First-principles data

r2SCAN predicts that a (100)-oriented surface of Cs2VF4 (I4/mmm) (4.2 Å thick film) (remark: not the ground state) has a magnetic moment per atom of 0.4 μ_B/atom. HISS predicts that Sr2VInAl2S8 (P-42m) has a magnetic moment per atom of 0.1 μ_B/atom. r2SCAN predicts that ordered Hf0.75Zr0.25TiMnRu (P-43m) (remark: doubtful) has a magnetic moment per atom of 0.2 μ_B/atom. HSE12s predicts that the (10-10) surface of Ti2NiAl3 (P63/mmc) (8.8 Å film) has a magnetic moment per atom of 0.5 μ_B/atom. PBEsol predicts that FeCoNiAu3 (Pm) has a magnetic moment per atom of 0.8 μ_B/atom. r2SCAN predicts that MnZnF4 (P21/c) (remark: not the ground state) has a magnetic moment per atom of 0.8 μ_B/atom. r2SCAN predicts that Mo4CoGaSe8 (F-43m) has a magnetic moment per atom of 0.1 μ_B/atom. r2SCAN gives Fe6Mn2Co (R-3) (remark: doubtful: the cell isn't fully relaxed) a magnetic moment per atom of 2.6 μ_B/atom. vdW-DF2 predicts that a (0001)-oriented surface of ScFe6Ge4 (R-3m) (19.6 Å thick film) (remark: not the ground state) has a magnetic moment per atom of 1.0 μ_B/atom. r2SCAN gives a (100)-oriented surface of CsCo3O6 (C2/m) (9.4 Å thick film) a magnetic moment per atom of 0.2 μ_B/atom. PBEsol gives FeIrB (Fdd2) a magnetic moment per atom of 0.8 μ_B/atom. WC predicts that a (100)-oriented surface of Mn2Pd6Ag (C2/m) (8.2 Å thick film) (remark: not the ground state) has a magnetic moment per atom of 1.1 μ_B/atom. r2SCAN gives a (10-10)-oriented surface of GdLa2O3 (P-3m1) (9.2 Å thick film) a magnetic moment per atom of 1.2 μ_B/atom. PBEsol+SOC predicts that NbMoWCrN2 (P4mm) has a magnetic moment per atom of 0.3 μ_B/atom. HISS gives a (001)-oriented surface of B1 NpS (8.1 Å thick film) a magnetic moment per atom of 2.0 μ_B/atom. HSE06 gives ordered Y2Co2In0.5Ga0.5 (C2) a magnetic moment per atom of 0.6 μ_B/atom. HISS gives a (110)-oriented surface of MnNi2Zn (Fm-3m) (8.0 Å thick film) a magnetic moment per atom of 1.4 μ_B/atom. WC predicts that C15 EuPt2 has a magnetic moment per atom of 2.3 μ_B/atom. In the lab, EuPt2 (Fd-3m) shows a net moment of 2.33 μB/atom (by magnetisation measurements, on a single crystal). TM gives RhPdNiAl (F-43m) a magnetic moment per atom of 0.2 μ_B/atom. LDA gives a (100)-oriented surface of FeSb2O6 (P42/mnm) (4.7 Å thick film) a magnetic moment per atom of 0.5 μ_B/atom. LDA gives a (100)-oriented surface of YCoSb2 (P4/nmm) (8.5 Å thick film) a magnetic moment per atom of 0.1 μ_B/atom. vdW-DF-cx predicts that a (001)-oriented surface of K2IrCl2Br4 (C2/m) (5.8 Å thick film) has a magnetic moment per atom of 0.1 μ_B/atom. HSE06 gives a (11-20)-oriented surface of KRhF6 (R-3m) (11.3 Å thick film) a magnetic moment per atom of 0.2 μ_B/atom. r2SCAN gives Heusler MnRu2Ga (Fm-3m) (remark: not the ground state) a magnetic moment per atom of 0.6 μ_B/atom. r2SCAN predicts that a (11-20)-oriented slab of CoNiCu3 (around 7 angstroms thick, outermost cobalt swapped out for iridium) has a magnetic moment per atom of 0.4 μ_B/atom. vdW-DF-cx gives a (111)-oriented surface of RhNi3 (Pm-3m) (6.2 Å thick film) (remark: doubtful) a magnetic moment per atom of 0.8 μ_B/atom. HSE03 gives a (010)-oriented surface of EuCl2 (Pnma) (8.8 Å thick film) a magnetic moment per atom of 2.3 μ_B/atom. r2SCAN predicts that a (0001)-oriented slab of Co (around 10 angstroms thick, outermost cobalt swapped out for iron) has a magnetic moment per atom of 2.2 μ_B/atom. r2SCAN predicts that YMnNiGe2 (I-4m2) has a magnetic moment per atom of 0.8 μ_B/atom. HSE12 predicts that BaOsCoO6 (P312) has a magnetic moment per atom of 0.1 μ_B/atom. PBEsol predicts that a (110)-oriented surface of CoNiZnGe (F-43m) (8.1 Å thick film) has a magnetic moment per atom of 0.0 μ_B/atom. r2SCAN predicts that a (100) film of BaYb2NiO5 (about 7 Å thick, with Mn for the outermost Ni) (remark: 4f moments left out) has a magnetic moment per atom of 0.4 μ_B/atom.